{"formula": "Al7N2P5", "sg": "I-4m2", "case": "on the lattice of Ga7N2P5", "xc": "SG4", "electron effective mass [m₀]": 0.22}
{"formula": "PtGa intermetallic", "sg": "Pm-3m", "xc": "GW (G0W0@PBEsol)", "average DOS within approximately ±0.2 eV of the Fermi level [states/eV per atom]": 0.424, "average Fermi velocity [10⁵ m/s]": 8.261}
{"formula": "D022 VAl3", "sg": "I4/mmm", "case": "+2% biaxial strain in the (110) plane", "xc": "MACE-MPA-0 (machine-learned potential)", "volume [Å^3/atom]": 14.7}
{"formula": "Co7Al", "sg": "Fm-3m", "case": "+2.25% biaxial strain in the (001) plane, other dimensions held", "xc": "GGA-PBEsol", "strain-induced change in total energy [meV/atom]": 13.75, "average in-plane stress (tensile positive) [GPa]": 8.907}
{"formula": "niobium disulfide (NbS2)", "sg": "R-3m", "case": "+2.4% biaxial strain in (0001), no Poisson relaxation", "xc": "rVV10", "average DOS within approximately ±0.2 eV of the Fermi level [states/eV per atom]": 0.740, "average Fermi velocity [10⁵ m/s]": 3.759, "strain-induced change in total energy [meV/atom]": 12.37, "average in-plane stress (tensile positive) [GPa]": 3.807}
{"formula": "tin telluride Sn2Te3", "sg": "R-3m", "xc": "MS-B86bl", "average DOS within approximately ±0.2 eV of the Fermi level [states/eV per atom]": 0.451}
{"formula": "C2H8Cl2N4S2Zn", "sg": "P-1", "xc": "optB88-vdW", "calculated electronic band gap [eV]": 3.78}
{"formula": "ZnGeS3", "sg": "R-3", "xc": "N12-SX", "calculated electronic band gap [eV]": 2.06}
{"formula": "zirconium manganese rhodium germanide ZrMnRhGe", "sg": "F-43m", "xc": "PET-OMat-S+D3(BJ) (machine-learned potential)", "aggregate compressional wave velocity VP [km/s]": 5.792, "transverse elastic wave velocity in the polycrystal [km/s]": 3.069, "Debye temperature from elastic wave velocities [K]": 419.6}
{"formula": "KAuC2N2", "sg": "R-3m", "xc": "WC", "electron effective mass [m₀]": 0.81}
{"formula": "TaMo2Se4Te2", "sg": "P3m1", "xc": "HSE06+D3(BJ)", "average DOS within approximately ±0.2 eV of the Fermi level [states/eV per atom]": 0.379}
{"formula": "calcium lutetium oxide Ca2Lu2O5", "sg": "P4/mmm", "xc": "GGA-PBEsol", "lowest Γ-point phonon frequency excluding acoustic modes (imaginary reported as negative) [cm⁻¹]": -165.6, "direction-averaged optical dielectric constant": 4.442, "isotropically averaged refractive index n(λ → ∞)": 2.108}
{"formula": "strontium calcium hafnium oxide Sr3Ca3HfO8", "sg": "C2/m", "case": "+2% [001] uniaxial strain", "xc": "r²SCAN", "remark": "doubtful", "orientationally averaged effective hole mass (harmonic average) [m₀]": 1.220}
{"formula": "titanium chromium antimonide Ti6CrSb2", "sg": "Amm2", "case": "+1% [001] uniaxial strain", "xc": "OFR2", "average DOS within approximately ±0.2 eV of the Fermi level [states/eV per atom]": 1.044}
{"formula": "tantalum nickel germanide TaNi6Ge", "sg": "P4/mmm", "xc": "r2SCAN-L", "remark": "doubtful: it includes the strain energy of another functional's geometry", "E_form [eV atom⁻¹]": -0.27}
{"formula": "Fe3Co2PdNi6 intermetallic", "sg": "Pmm2", "xc": "EAM (force field)", "volume [Å^3/atom]": 11.5}
{"formula": "iridium nickel silicide IrNiSi4", "sg": "R-3m", "xc": "LDA", "average DOS within approximately ±0.2 eV of the Fermi level [states/eV per atom]": 0.229}
{"formula": "LaYRu2CSi2", "sg": "Cm", "xc": "GGA-PBEsol", "average DOS within approximately ±0.2 eV of the Fermi level [states/eV per atom]": 0.445}
{"formula": "CsKInBi intermetallic", "sg": "R3m", "case": "under 1 GPa pressure", "xc": "HSE06", "calculated electronic band gap [eV]": 0.70}
{"formula": "TaRhAu intermetallic", "sg": "I4mm", "xc": "r²SCAN", "E_form [eV atom⁻¹]": -0.39}
{"formula": "SnHg4SeTe4", "sg": "Imm2", "xc": "r2SCAN+rVV10", "E_form [eV atom⁻¹]": -0.12}
{"formula": "La2Pt8NiPd intermetallic", "sg": "P-6m2", "xc": "HISS", "calculated electronic band gap [eV]": 0.00}
{"formula": "BaMg4GeSi2", "sg": "P4/mmm", "xc": "BEEF-vdW", "E_form [eV atom⁻¹]": -0.32}
{"formula": "C10H6Cl2N2S2", "sg": "P-1", "case": "under 2 GPa pressure", "xc": "r2SCAN+D3(BJ)-ATM", "volume [Å^3/atom]": 11.1, "observed": "C10H6Cl2N2S2 (P-1) at ambient pressure: volume 12.72 Å³/atom (153 K, diffraction)"}
{"formula": "Y2CoFeCSi2", "sg": "Cm", "xc": "PET-OMat-S (machine-learned potential)", "volume [Å^3/atom]": 15.3}
{"formula": "HfSn2S2Se4", "sg": "Cm", "xc": "optPBE-vdW", "remark": "doubtful", "orientationally averaged effective hole mass (harmonic average) [m₀]": 0.439}
{"formula": "SrCdTi2N4", "sg": "P4mm", "xc": "GGA-PBEsol", "remark": "doubtful: the gap is so narrow that the bands may be inverted", "electron effective mass [m₀]": 0.37}
{"formula": "ScPt6Ga intermetallic", "sg": "P4/mmm", "xc": "HSE06", "compression modulus [GPa]": 228}
{"formula": "scandium gold gallium germanide Sc3AuGa3Ge2", "sg": "P-62m", "xc": "GGA-PBEsol", "lowest Γ-point phonon frequency excluding acoustic modes (imaginary reported as negative) [cm⁻¹]": 42.40}
{"formula": "Cu2Al3", "sg": "P-3m1", "case": "+2.4% uniaxial strain along [1-100]", "xc": "HSE06", "calculated electronic band gap [eV]": 0.00}
{"formula": "ordered Ta0.5Nb0.5As0.5P0.5", "sg": "Cm", "xc": "r²SCAN", "E_form [eV atom⁻¹]": -0.89}
{"formula": "scandium iron vanadium oxide Sc2FeVO6", "sg": "R3", "xc": "MACE-MPA-0 (machine-learned potential)", "volume [Å^3/atom]": 11.3}